DFT results

LaIr2B2 in #129
functional: r2SCAN
magnetic moment per atom: 0.00 Bohr magnetons per atom

pyrite-type SiP2, nonmagnetic calculation
functional: r2SCAN
theoretical energy gap: 0.00 eV
measured: SiP2 (phase not stated): band gap 2.0 eV

LiTl in #221
functional: PBE
formation energy: -0.23 eV per atom
measured: formation enthalpy -53.6 kJ/mol, or -0.278 eV/atom (β-brass type, 298 K)

NaOs3O9 in P-3m1
functional: r2SCAN
cell volume per atom: 12.3 Å³/atom

ZnMn2FeO4 in #65
functional: r²SCAN+U
largest local moment: 4.21 Bohr magnetons
net magnetization: 0.00 T
min(E_non-FM) − EFM: -50 meV per magnetic atom

Ca3Mg3Sb4 in #160
functional: r2SCAN
cell volume per atom: 29.6 Å³/atom

KFeBO4 in #5
functional: r²SCAN+U
largest local moment: 3.75 Bohr magnetons
net magnetization: 0.00 T
min(E_non-FM) − EFM: -27 meV per magnetic atom

FeSbO3 in #99
functional: PBE+U
cell volume per atom: 13.4 Å³/atom

Mn3O2F2 in #109
functional: r²SCAN+U
theoretical smallest direct gap: 1.77 eV

half-Heusler TiIrAs
functional: r2SCAN
formation energy: -0.97 eV per atom

antiperovskite Sc3TlC
functional: r2SCAN
bulk modulus K: 105 GPa

K2NiP2 in Cmcm
functional: r2SCAN
cell volume per atom: 24.4 Å³/atom
measured: volume 24.76 Å³/atom (diffraction)